Simulation summary

DFT-PBEsol predicts that Zn2SnSiN4 (space group I-4) has a calculated lowest direct bandgap of 1.517 eV. DFT-r2SCAN predicts that orthorhombic Al₅Hf (space group Cmmm, No. 65) (+2% uniaxial strain along [001], other dimensions held) has a ⟨d_NN⟩ of 2.842 Å, a shortest Hf–X distance (X in the first shell) of 2.847 Å and a maximum first-shell Hf–neighbour separation r_max of 2.946 Å. DFT-PBEsol predicts that trigonal CdMgSSe (space group P3m1, No. 156) (at 4 GPa) has a cell volume per atom of 23.7 Å^3/atom. rSCAN gives CuNb2Sb3 (space group P-4m2) an average DOS within approximately ±0.2 eV of the Fermi level of 0.555 states/eV per atom. DFT-PBEsol gives triclinic Cl₄I₂InNa₃ (space group P1̄, No. 2) (+3% biaxial strain in the (001) plane) a strain energy of 4.288 meV/atom and a mean biaxial stress (tension positive) of 0.744 GPa. rVV10 predicts that HfSnS2Te2 (space group P3m1) has a lowest zone-center optical phonon frequency (negative if imaginary) of 16.02 cm^-1. PET-MAD-S 1.6 (machine-learned potential) gives orthorhombic Ag₈BaLa₂Sr (space group Immm, No. 71) a bulk elastic modulus of 50 GPa. rVV10 gives Mg2Sc2S2Se3 (space group P-3m1) (remark: without LO-TO splitting) a top zone-centre optical mode of 448 cm^-1. As measured, unstrained GaN (zincblende, F-43m) has a band gap of 3.3 eV (0 K, direct). DFT-HSE06 predicts that zincblende GaN (+2.4% biaxial strain in the (110) plane) has a calculated lowest direct bandgap of 2.611 eV. DFT (LDA) predicts that cubic FeZn (space group Pm3̄m, No. 221) (remark: without LO-TO splitting) has a top zone-centre optical mode of 291 cm^-1. DFT-PBEsol predicts that tetragonal AuCu₅In₂ (space group I4/mmm, No. 139) has a bulk elastic modulus of 135 GPa. DFT-HSE06 predicts that monoclinic GaLi₂Mg₂O₆Tl (space group C2, No. 5) (+0.75% biaxial strain in the (001) plane) has a calculated VBM–CBM gap of 3.06 eV. Experiment gives S2Sn (P-3m1) at ambient pressure a highest zone-centre phonon of 339 cm⁻¹ (single crystal, room-temperature far-infrared reflectivity). r2SCAN+D3(BJ) gives 2H-S₂Sn (at 4.5 GPa) (remark: without LO-TO splitting) a top zone-centre optical mode of 352 cm^-1. LDA (VWN) gives MgCdZn2O4 (space group I-4m2) (+2% biaxial strain in the (001) plane) a calculated VBM–CBM gap of 0.38 eV. DFT-PBEsol predicts that trigonal AlAs₂Ga₃N₂ (space group P3m1, No. 156) (remark: without LO-TO splitting) has a top zone-centre optical mode of 602 cm^-1. GFN1-xTB (tight binding) predicts that hexagonal ordered Si₀.₅Sn₀.₅ (space group P6̄m2, No. 187) (at 1.5 GPa) has a cell volume per atom of 26.7 Å^3/atom. WC gives tetragonal NiRuW₂ (space group P4/mmm, No. 123) a cell volume per atom of 13.8 Å^3/atom. DFT-r2SCAN predicts that tetragonal Ag₄Ga₂La (space group I4/mmm, No. 139) has an electron-phonon resistivity at 300 K of 36.6 micro-ohm cm. revTPSS predicts that Li3PS4 (space group P-43m) has a cell volume per atom of 26.6 Å^3/atom. PET-OMat-S+D3(BJ) (machine-learned potential) gives monoclinic S₃Zr (space group P2₁/m, No. 11) (-1.5% uniaxial strain along [010]) a strain energy of 1.905 meV/atom and a uniaxial stress (tension positive) of -2.051 GPa. DFT-HSE06 predicts that tetragonal Cl₂CuK (space group I4̄2d, No. 122) has an enthalpy of formation of -1.34 eV per atom. DFT (LDA) predicts that tetragonal AgLiPdY₃ (space group I4/mmm, No. 139) has an average DOS within approximately ±0.4 eV of the Fermi level of 0.871 states/eV per atom. DFT-PBEsol gives Hf2ZrS6 (space group Cm) an electron effective mass of 0.53 m0. DFT-HSE06 gives Mg2Cd3Se5 (space group R-3m) (on the lattice of Mg2Cd3S5) a calculated lowest direct bandgap of 1.369 eV.